Calculations on Mo₃B (space group P6₃22, #182) with r²SCAN yield a mean atomic volume of 14 Å3/atom.
Calculations on Na₄FeO₃ (space group Cc, #9) with r²SCAN yield a mean atomic volume of 15 Å3/atom. In experiments on Na4FeO3 (Cc), the volume is 14.99 Å³/atom (diffraction).
Calculations on Sc₂Ir₅SiB₂ (space group P4/mbm, #127) with GGA-PBE yield a mean atomic volume of 13 Å3/atom. Measurements on it find a volume of 13.06 Å³/atom (diffraction).
With r²SCAN, we obtain for ScVN₂ (space group R3̄m, #166) a mean atomic volume of 10 Å3/atom.
With r2SCAN+rVV10, we obtain for CsSiO₂(OH) (space group Cc, #9) a mean atomic volume of 15 Å3/atom.
With r²SCAN, we obtain for zinc tantalate (space group P2₁/c, #14) a mean atomic volume of 11 Å3/atom. Experimentally, ZnTa2O6 (Pbcn) has a volume of 11.32 Å³/atom (diffraction).
With r2SCAN+rVV10, we obtain for TlSrCl₃ (space group Pnma, #62) a mean atomic volume of 31 Å3/atom.
With r2SCAN+U, we obtain for CoHfF6 (space group P21/c) a mean atomic volume of 15 Å3/atom.
With r2SCAN+rVV10, we obtain for niobium monochloride (space group P6₃/m, #176) a mean atomic volume of 23 Å3/atom.
Calculations on Be2MnF6 (space group C2) with r2SCAN+U yield a mean atomic volume of 13 Å3/atom.
Calculations on lutetium oxyhydroxide (space group P6₃mc, #186) with r2SCAN+D4 yield a mean atomic volume of 10 Å3/atom.
With r²SCAN, we obtain for Th₃O₄TeSe (space group I4mm, #107) a mean atomic volume of 19 Å3/atom.
Calculations on NbW₂MoB₄ (space group Amm2, #38) with r²SCAN yield a mean atomic volume of 11 Å3/atom.
With r²SCAN, we obtain for BaPdGe₃ (space group I4mm, #107) a mean atomic volume of 22 Å3/atom.
Calculations on CsCoO₂ (space group Pna2₁, #33) with r2SCAN+U yield a mean atomic volume of 18 Å3/atom.
With r²SCAN, we obtain for CaYCo₁₀ (space group P6/mmm, #191) a mean atomic volume of 14 Å3/atom.
With GGA-PBEsol, we obtain for Ti3Co2Ni2Be5 (space group C2/m) a mean atomic volume of 11 Å3/atom.
With HSE, we obtain for La₂PdPtBi₂ (space group P3m1, #156) a mean atomic volume of 26 Å3/atom.
With r2SCAN+rVV10, we obtain for KTlCl₄ (space group I4₁/a, #88) a mean atomic volume of 29 Å3/atom. As measured, KTlCl4 (I41/a) has a volume of 30.33 Å³/atom (diffraction).
Calculations on LiTaIrGa (space group F-43m) with GGA-PBE yield a mean atomic volume of 15 Å3/atom.
Calculations on VFe₆Ge₆ (space group P6/mmm, #191) with GGA-PBE yield a mean atomic volume of 13 Å3/atom.
Calculations on NaRuF6 (space group F-43m) with r²SCAN yield a mean atomic volume of 15 Å3/atom.
Calculations on K₂VO(O₂)₂F (space group Pnma, #62) with r²SCAN yield a mean atomic volume of 16 Å3/atom.
With r²SCAN, we obtain for Hf₄Rh₇Si₆ (space group Im3̄m, #229) a mean atomic volume of 15 Å3/atom.